CdH12O9Te [#146] (at p = 4.5 GPa) was studied in HSE06 hybrid DFT, where its calculated lowest direct bandgap equals 5.957 eV. C5H6IN3O2 [P212121] (at 1 GPa) was studied in DFT-LDA, where its calculated lowest direct bandgap equals 1.318 eV. When C5H6IN3O2 (P212121) at ambient pressure is measured, the optical gap is 2.53 eV (UV-Vis transmission cutoff). Within HSE06 hybrid DFT, Al4As3In2Sb3 [#156] is found to have a calculated lowest direct bandgap of 0.435 eV. Within HSE06 hybrid DFT, double perovskite Ba2MoO6Zn is found to have a calculated lowest direct bandgap of 3.687 eV. Within HSE06+D3(BJ), C18H14O2Se2 [#2] (at p = 1 GPa) is found to have a calculated lowest direct bandgap of 1.389 eV. Within DSH, YGeNO2 [I212121] (on the lattice of YTiNO2) is found to have a calculated lowest direct bandgap of 2.570 eV. C6H8Cl2N2Ni [P2/c] (at 3 GPa) was studied in r2SCAN meta-GGA, where its calculated lowest direct bandgap equals 1.149 eV. AsMg2P3Pb2 [#5] was studied in PBEsol+D3, where its calculated lowest direct bandgap equals 0.262 eV. Within r2SCAN meta-GGA, O8Sr3V2 [#12] is found to have a calculated lowest direct bandgap of 4.199 eV. In experiments on O8Sr3V2 (R-3m), the band gap is 3.75 eV (powder, UV-vis diffuse reflectance). AuKSe2 [#127] was studied in GW (G0W0@r2SCAN), where its calculated lowest direct bandgap equals 2.276 eV. Within r2SCAN+D3(BJ)-ATM, Ba2Cd2Cu2O5 [#12] is found to have a calculated lowest direct bandgap of 0.897 eV. As3Cd2CsMg2 [#47] was studied in HSE06 hybrid DFT, where its calculated lowest direct bandgap equals 1.345 eV. Ca2IrNbO6 [#225] was studied in HSE06 hybrid DFT, where its calculated lowest direct bandgap equals 3.286 eV. Within PBEsol0, Ag2HgSnSTe3 [Cm] (+1.6% biaxial strain in the (010) plane) is found to have a calculated lowest direct bandgap of 0.994 eV. AlAs4Ga2In [#6] (-0.75% uniaxial strain parallel to [100]) was studied in PBE0@PBE, where its calculated lowest direct bandgap equals 1.674 eV. Within HSE06+D3(BJ), SbCl5 [P21/c] (at 2 GPa) is found to have a calculated lowest direct bandgap of 2.954 eV and a directionally averaged hole effective mass (harmonic mean) of 2.050 mₑ. Within SCAN0, ClFNa [#139] (ε_biax = +0.8% in the (110) plane) is found to have a calculated lowest direct bandgap of 4.782 eV. Within HSE06 hybrid DFT, AsMg2P7 [#1] (-2% uniaxial strain parallel to [001]) is found to have a calculated lowest direct bandgap of 1.176 eV, an E_strain of 3.069 meV/atom and an applied uniaxial stress (σ > 0 for tension) of -2.431 GPa. Within r2SCAN50, Cu6SnWS8 [F-43m] is found to have a calculated lowest direct bandgap of 4.391 eV. PdGeS [Pca21] (+0.75% biaxial strain in the (010) plane) was studied in HSE06 hybrid DFT, where its calculated lowest direct bandgap equals 0.906 eV, its median of the energy distribution of optical transitions equals 2.958 eV, its E_strain equals 1.540 meV/atom and its mean biaxial stress (tension positive) equals 1.982 GPa. Within HSE06 hybrid DFT, BaAuSeF [P4/nmm] (on the lattice of BaAgSeF) is found to have a calculated lowest direct bandgap of 1.409 eV and a directionally averaged hole effective mass (harmonic mean) of 0.603 mₑ. Bi4SSeTe4 [#6] was studied in HSE06+D3, where its calculated lowest direct bandgap equals 1.065 eV and its directionally averaged hole effective mass (harmonic mean) equals 0.311 mₑ. BaBi2Al2O7 [R32] (-2% uniaxial strain along [0001]) was studied in HSE06 hybrid DFT, where its calculated lowest direct bandgap equals 4.742 eV, its E_strain equals 1.959 meV/atom and its applied uniaxial stress (σ > 0 for tension) equals -1.549 GPa. Rb2SrSn2S4 [C2/m] (+2% biaxial strain in the (001) plane) was studied in DFT (PBEsol), where its calculated lowest direct bandgap equals 0.972 eV. HfTi4S10 [P-3m1] (-1.5% biaxial strain in the (0001) plane) was studied in MS-PBEl, where its calculated lowest direct bandgap equals 0.698 eV. BaCl4Sn [#123] was studied in QSGW, where its calculated lowest direct bandgap equals 6.099 eV. Within DFT-LDA, 4H-SZn (-1% uniaxial strain parallel to [0001]) is found to have a calculated lowest direct bandgap of 2.033 eV. Measurements on unstrained SZn (4H, P63mc) find a band gap of 3.85 eV. In3Y4BN8 [P3m1] was studied in BLYP, where its calculated lowest direct bandgap equals 0.443 eV. Within DSH, CO2 [P42/mnm] (at 2 GPa) is found to have a calculated lowest direct bandgap of 12.30 eV. Within DD-r2SCANH, CTe2 [#136] is found to have a calculated lowest direct bandgap of 2.958 eV. CH3N3O2S [#2] (+3% uniaxial strain parallel to [001]) was studied in DD-r2SCANH, where its calculated lowest direct bandgap equals 8.385 eV. Within DD-r2SCANH, BaLi2O4Si [#121] (at the lattice parameters of Li2BaGeO4) is found to have a calculated lowest direct bandgap of 7.984 eV.